Computed values

| Crystal | Symmetry | Theory | Remark | Enthalpy of formation [eV atom⁻¹] | measured |
|---|---|---|---|---|---|
| MoVC2 | R-3m | PBEsol | - | -0.24 | - |
| SiSn | #187 | MS2 | - | 0.16 | - |
| ScInN2 | #122 | PET-OMAD-S (machine-learned potential) | - | -0.87 | - |
| BaGaGeH | #156 | PBEsol+SOC | doubtful: it includes the strain energy of another functional's geometry | -0.57 | - |
| Li2CuSb | #216 | PET-OMat-S (machine-learned potential) | - | -0.42 | - |
| Hf3ZrC4 | Pm-3m | PBE | - | -0.98 | - |
| PtCu3 | #221 | PBEsol | - | -0.13 | formation enthalpy = -43.19 kJ/mol (powder, direct synthesis calorimetry) |
| Al3AsSb2 | I-4m2 | PBE | - | -0.25 | - |
| Ca6AsP2I3 | #12 | LDA | doubtful: it includes the strain energy of another functional's geometry | -1.61 | - |
| AgAuSn2 | #164 | r2SCAN | - | -0.05 | - |
| IrCuAl4 | #97 | PBEsol | - | -0.43 | - |
| K5Na3O4 | #215 | PBE | - | -1.02 | - |
| NaAuTe | P63/mmc | PBEsol | - | -0.49 | - |
| Al4As3Sb | #121 | PBEsol | - | -0.34 | - |
| In2GaAlAs4 | #111 | PBEsol | - | -0.27 | - |
| Hf2ZrC2N | #156 | PBE | - | -1.30 | - |
| MoRu2Al | Fm-3m | PBEsol | - | -0.29 | - |
| AgSn3 | #139 | AM05 | - | 0.06 | - |
| TiNbTaAl5 | #123 | PBE | doubtful: it includes the strain energy of another functional's geometry | -0.34 | - |
| Zr3InN4 | #221 | PET-OMAD-S (machine-learned potential) | - | -1.32 | - |
| ZrSiC2 | #186 | PET-OMAD-S (machine-learned potential) | - | 0.05 | - |
| VNbCN | #160 | r2SCAN | - | -0.89 | - |
| defect chalcopyrite HgAl2Se4 | - | PBEsol | - | -0.67 | - |
| TiAgAl2 | #123 | PBEsol | - | -0.33 | - |
| ZnSe (zinc selenide) | #194 | LAK | - | -0.49 | ZnSe (F-43m): formation enthalpy = -163.18 kJ/mol |
| InGaAlP3 | P3m1 | r2SCAN | - | -0.51 | - |
| TiWMoAl5 | #123 | PET-OMat-S (machine-learned potential) | - | -0.17 | - |
| WAlN2 | #156 | r2SCAN | - | -0.73 | - |
| CaNi2P2 | #139 | AM05 | - | -0.93 | - |
| CuIr | P4/mmm | PBEsol | - | 0.28 | - |
| ZrTiW2N4 | #119 | SCAN | doubtful: it includes the strain energy of another functional's geometry | -0.84 | - |
| Al3GaP4 | #215 | PET-OMAD-S (machine-learned potential) | - | -0.52 | - |